DFT (r2SCAN) run on spinel cobalt dioxide finished: maximum local moment m_max = 0.63 Bohr magnetons, magnetisation μ0M = 0.38 T, Fermi-level spin polarization magnitude = 100 %, energy change from FM to the most stable non-FM ordering = 25 meV per magnetic atom
DFT (r2SCAN) run on Cr12FeSi26 (space group No. 87) (remark: the magnetic order is undecided) finished: maximum local moment m_max = 1.50 Bohr magnetons, magnetisation μ0M = 0.04 T, Fermi-level spin polarization magnitude = 67 %, energy change from FM to the most stable non-FM ordering = -11 meV per magnetic atom
r²SCAN+U run on NiTeO3 (space group R-3) finished: maximum local moment m_max = 1.70 Bohr magnetons, magnetisation μ0M = 0.00 T, energy change from FM to the most stable non-FM ordering = -9 meV per magnetic atom [experimental value: NiTeO3 (Pnma): ordered moment = 1.88 μB (for Ni, along b, 2.5 K, neutron powder diffraction)]
DFT (r2SCAN) run on NiPt2Cu (space group No. 166) finished: maximum local moment m_max = 1.04 Bohr magnetons, magnetisation μ0M = 0.28 T, Fermi-level spin polarization magnitude = 47 %, energy change from FM to the most stable non-FM ordering = 39 meV per magnetic atom
DFT (r2SCAN) run on SrCaFeAlO5 (space group No. 19) finished: maximum local moment m_max = 3.77 Bohr magnetons, magnetisation μ0M = 0.00 T, energy change from FM to the most stable non-FM ordering = -221 meV per magnetic atom
DFT (r2SCAN) run on ThMnAs2 (space group No. 164) finished: maximum local moment m_max = 4.34 Bohr magnetons, magnetisation μ0M = 0.00 T, Fermi-level spin polarization magnitude = 0.00 %, energy change from FM to the most stable non-FM ordering = -11 meV per magnetic atom
DFT (r2SCAN) run on Ba2MnO3 (space group Pnma) finished: maximum local moment m_max = 3.81 Bohr magnetons, magnetisation μ0M = 0.00 T, energy change from FM to the most stable non-FM ordering = -49 meV per magnetic atom
r²SCAN+rVV10 run on Cs3Pd4PbSn (space group Cm) (remark: the magnetic order is undecided) finished: maximum local moment m_max = 0.06 Bohr magnetons, magnetisation μ0M = 0.02 T, Fermi-level spin polarization magnitude = 1 %
DFT (r2SCAN) run on Na4LiCu5O6F2 (space group No. 11) (remark: the magnetic order is undecided) finished: maximum local moment m_max = 0.59 Bohr magnetons, magnetisation μ0M = 0.00 T, Fermi-level spin polarization magnitude = 0.00 %, energy change from FM to the most stable non-FM ordering = -1 meV per magnetic atom
r²SCAN+rVV10 run on KGd3O2NI3 (space group No. 69) finished: maximum local moment m_max = 6.84 Bohr magnetons, magnetisation μ0M = 0.00 T, energy change from FM to the most stable non-FM ordering = -8 meV per magnetic atom
r²SCAN+U+rVV10 run on Cu16Al16Si4O41 (space group No. 8) (remark: the magnetic order is undecided) finished: maximum local moment m_max = 0.80 Bohr magnetons, magnetisation μ0M = 0.03 T, Fermi-level spin polarization magnitude = 100 %, energy change from FM to the most stable non-FM ordering = 0.0 meV per magnetic atom
DFT (r2SCAN) run on ZnPt2Ru3O12 (space group No. 65) finished: maximum local moment m_max = 1.29 Bohr magnetons, magnetisation μ0M = 0.12 T, Fermi-level spin polarization magnitude = 78 %
DFT (r2SCAN) run on PdRuO4 (space group Cmmm) finished: maximum local moment m_max = 0.98 Bohr magnetons, magnetisation μ0M = 0.00 T, Fermi-level spin polarization magnitude = 0.00 %, energy change from FM to the most stable non-FM ordering = -55 meV per magnetic atom
DFT (r2SCAN) run on Hf6NTe2 (space group No. 4) (remark: the magnetic order is undecided) finished: maximum local moment m_max = 0.20 Bohr magnetons, magnetisation μ0M = 0.03 T, Fermi-level spin polarization magnitude = 11 %
revTPSS run on Fe4ZnAl3 (space group No. 139) finished: maximum local moment m_max = 1.44 Bohr magnetons, magnetisation μ0M = 0.00 T, Fermi-level spin polarization magnitude = 0.00 %, energy change from FM to the most stable non-FM ordering = -15 meV per magnetic atom
DFT (r2SCAN) run on VO(OH) (vanadium oxyhydroxide) (space group No. 87) finished: maximum local moment m_max = 1.51 Bohr magnetons, magnetisation μ0M = 0.56 T, energy change from FM to the most stable non-FM ordering = 1.4 meV per magnetic atom
DFT (r2SCAN) run on BaReO4 (space group No. 63) finished: maximum local moment m_max = 0.13 Bohr magnetons, magnetisation μ0M = 0.00 T, Fermi-level spin polarization magnitude = 0.00 %, energy change from FM to the most stable non-FM ordering = -6 meV per magnetic atom
r²SCANh run on Ba39TcBi16O16 (space group I4/mmm) (remark: the magnetic order is undecided) finished: maximum local moment m_max = 2.49 Bohr magnetons, magnetisation μ0M = 0.02 T
DFT (r2SCAN) run on HfMn (space group Pm-3m) finished: maximum local moment m_max = 3.29 Bohr magnetons, magnetisation μ0M = 0.78 T, Fermi-level spin polarization magnitude = 59 %, energy change from FM to the most stable non-FM ordering = 4 meV per magnetic atom
DFT (r2SCAN) run on MgFeSi2N4 (space group No. 7) finished: maximum local moment m_max = 3.19 Bohr magnetons, magnetisation μ0M = 0.00 T, energy change from FM to the most stable non-FM ordering = -23 meV per magnetic atom
r²SCAN+U run on CuMg4O5 (space group No. 1) (remark: the magnetic order is undecided) finished: maximum local moment m_max = 0.72 Bohr magnetons, magnetisation μ0M = 0.12 T
DFT (r2SCAN) run on Ni3Pd2Au (space group No. 2) (remark: the magnetic order is undecided) finished: maximum local moment m_max = 0.86 Bohr magnetons, magnetisation μ0M = 0.36 T, Fermi-level spin polarization magnitude = 51 %, energy change from FM to the most stable non-FM ordering = 0.0 meV per magnetic atom
DFT (r2SCAN) run on MoNi6Si (space group No. 225) finished: maximum local moment m_max = 0.65 Bohr magnetons, magnetisation μ0M = 0.23 T, Fermi-level spin polarization magnitude = 60 %, energy change from FM to the most stable non-FM ordering = 60 meV per magnetic atom
DFT (r2SCAN) run on BaFe2Co (space group No. 63) (remark: the magnetic order is undecided) finished: maximum local moment m_max = 2.82 Bohr magnetons, magnetisation μ0M = 0.89 T, Fermi-level spin polarization magnitude = 43 %, energy change from FM to the most stable non-FM ordering = 2 meV per magnetic atom